Experimentally, unstrained SiC (F-43m) has a volume of 10.35 Å³/atom (diffraction). We ran Tersoff (force field) on beta-SiC (-2% biaxial strain in the (111) plane) and found that its volume is 10.0 Å³ per atom.

We ran GGA-PBE on MoWO6 (P21) (remark: doubtful) and found that its mean electron effective mass is 0.44 electron masses.